Simulation summary

1. β-silicon nitride: vdW-DF-cx computed band gap 4.07 eV [measured: Si3N4 (amorphous): band gap = 5.0 eV (298 K)]
2. LN-type zinc metastannate: DFT (PBEsol) computed band gap 1.20 eV [measured: band gap = 3.4 eV]
3. ordered Cd0.5Hg0.5Se (#156), -4.5% biaxial strain parallel to (11-20): HSE06 hybrid DFT (remark: doubtful: the step to a band edge, which was taken from another method's bands, may not hold here) computed band gap 0.34 eV
4. CdI2-type MgBr2 (P-3m1): HSE06@PBE computed band gap 5.55 eV [measured: band gap = 8.2 eV]
5. MgAg2SiS4 (#82), +3% biaxial strain parallel to (001): LAK computed band gap 2.55 eV
6. sodium niobate (#33), +3% biaxial strain parallel to (001): PBE0@PBE computed band gap 5.16 eV [measured: unstrained NaNbO3 (Pbcm): band gap = 3.4 eV (photoconductivity)]
7. VN (P63mc), on the lattice of AlN: DFT (PBEsol) computed band gap 0.00 eV [measured: unstrained VN (NaCl type, Fm-3m): band gap = 0 eV (a metal, no gap)]
8. InCu7O4 (#12): HSE06 hybrid DFT computed band gap 1.08 eV
9. ordered InAs0.5Sb0.5 (#115), -2.25% biaxial strain parallel to (100): DFT-LDA computed band gap 0.00 eV [measured: InAs0.5Sb0.5 (alloy, zinc blende, F-43m): band gap = 0.11 eV (film, 5 K, magneto-infrared transmission)]
10. lutetium pyrosilicate (#12), -1% biaxial strain parallel to (010): DFT (PBEsol) computed band gap 4.61 eV [measured: unstrained Lu2Si2O7 (C2/m): optical gap = 7.15 eV (10 K, exciton peak in synchrotron VUV luminescence excitation)]
11. Ti3VWC5 (#160): r2SCAN meta-GGA computed band gap 0.00 eV
12. ordered Zr0.5Ti0.5O2 (#12), -1.5% (001) biaxial strain, out-of-plane dimension fixed: DFT (PBEsol) computed band gap 2.64 eV [measured: unstrained Zr0.5Ti0.5O2 (alloy, Pbcn): band gap = 3.65 eV (diffuse reflectance at room temperature)]
13. wurtzite cadmium selenide (#186), under uniaxial strain of -0.5% in the [0001] direction: HSE06@PBE computed band gap 1.32 eV [measured: unstrained CdSe (P63mc): band gap = 1.8 eV (295 K)]
14. ScGaO3 (#148), fixed InGaO3 cell: GLLB-SC computed band gap 6.37 eV
15. CaMgAgN (#216): HSE06 hybrid DFT (remark: doubtful: the gap is so narrow that the bands may be crossed or inverted) computed band gap 0.10 eV
16. indium monotelluride (#194), pressurized to 2 GPa: LDA+SOC computed band gap 0.00 eV [measured: InTe (P63/mmc): band gap = 1.8 eV (film, 2 layers, scanning tunnelling spectroscopy)]
17. TiSi2O6 (C2), +2% uniaxial strain along [010], other dimensions held: B3LYP computed band gap 6.38 eV
18. α-molybdenum trioxide (#62), +2% strain along the [100] axis, no transverse cell relaxation: DFT-LDA computed band gap 1.25 eV [measured: unstrained MoO3 (orthorhombic layered, Pnma): band gap = 3.0 eV]
19. NaBiF2I2 (#99): PBE0 computed band gap 2.91 eV
20. MgHgZn2S4 (#156), P3m1 chemical order, 20% hetero-pairs: r2SCAN meta-GGA computed band gap 1.43 eV
21. ordered AlAs0.75Sb0.25 (#160): PBE+D3(BJ) computed band gap 0.68 eV
22. Ag2PbGeS4 (Ama2): HSE06@PBE computed band gap 2.33 eV [measured: band gap = 1.82 eV (absorption onset)]
23. Pb2SnTiO6 (#25): HSE06 hybrid DFT computed band gap 3.09 eV
24. bismuth scandate (#161): HSE06 hybrid DFT computed band gap 4.20 eV
25. tetragonal barium titanate, under uniaxial strain of +1.6% in the [001] direction: HSE06 hybrid DFT computed band gap 3.25 eV [measured: BaTiO3 (P4mm): band gap = 3.3 eV (n-type)]
26. Au3Cd2 (#12), under uniaxial strain of +0.5% in the [010] direction: DFT (PBE) computed band gap 0.00 eV
27. HfZr2TiO8 (#25): r2SCAN meta-GGA computed band gap 2.64 eV
28. tetragonal dimolybdenum nitride: DFT (PBE) computed band gap 0.00 eV [measured: Mo2N (phase not stated): band gap = 0 eV (a metal, no gap)]
29. CoNi2Si6 (P-3m1), +0.75% biaxial strain in the (0001) plane: DFT (PBE) computed band gap 0.00 eV
30. Li2Ag3In3 (Cm), +3% biaxial strain in the (001) plane: DFT (PBEsol) computed band gap 0.00 eV
31. Ba3ZrTi2O9 (#65): DFT (PBEsol) computed band gap 1.98 eV
32. TiPtSe2Te2 (P-3m1), at 1 GPa: DFT-LDA computed band gap 0.00 eV